Task: estimate the GGA-PBE result for CsCl-type AuCs (#221) (P = 2 GPa).
Answer: volume 36.6 Å³/atom
Experimentally, AuCs (Pm-3m) at ambient pressure has a volume of 38.60 Å³/atom (293 K, diffraction).